hexagonal ZrO was studied in HSE06, where its calculated band gap equals 0.0 eV.

Within HSE06, cubic KCdIrH$_6$ (space group F$\bar{4}$3m, No. 216) is found to have a calculated band gap of 4.6 eV.

trigonal TiSi$_2$C$_3$ (space group P3m1, No. 156) (-1% uniaxial strain along [0001]) was studied in r2SCAN, where its calculated band gap equals 1.5 eV.

In experiments on SbSBr (SbSI type, Pnma), the band gap is 2.22 eV. SbSBr (space group C2/m) was studied in HSE06+D3, where its calculated band gap equals 2.2 eV.

monoclinic Pt$_4$S$_2$SeOTe$_4$ (space group Cm, No. 8) was studied in HSE06, where its calculated band gap equals 0.0 eV.

Experiment gives unstrained BP (adamantine, F-43m) a band gap of 2.0 eV (300 K). wurtzite BP (space group P6$_3$mc, No. 186) (+1.5% biaxial strain in the (11-20) plane) was studied in WC, where its calculated band gap equals 1.0 eV.

Mo3Cu (space group Immm) was studied in LDA (VWN), where its calculated band gap equals 0.0 eV.

orthorhombic Pb$_3$Hg$_3$SeTe$_5$ (space group Pmm2, No. 25) was studied in PBE0, where its calculated band gap equals 1.4 eV.

In the lab, unstrained GaS (beta polytype, hexagonal, P63/mmc) shows a band gap of 2.59 eV (77 K). hexagonal GaS (+2.25% shear strain between [1-100] and [11-20]) was studied in HSE06+D3, where its calculated band gap equals 2.4 eV.

Within HISS, tetragonal CaPtSn (space group P4/nmm, No. 129) is found to have a calculated band gap of 0.0 eV.

In the lab, unstrained InS (Pnnm) shows a band gap of 1.9 eV (single crystal, 300 K, optical measurements). Within r2SCAN, orthorhombic InS (space group Pnnm, No. 58) (-3.6% biaxial strain in the (100) plane, other dimensions held) is found to have a calculated band gap of 1.9 eV.

tetragonal PbCoCu$_2$O$_4$ (space group P4/mmm, No. 123) was studied in HSE06 (remark: doubtful: the cells may be in different spin or electronic states, so their differences needn't come from the stated change), where its calculated band gap equals 0.0 eV.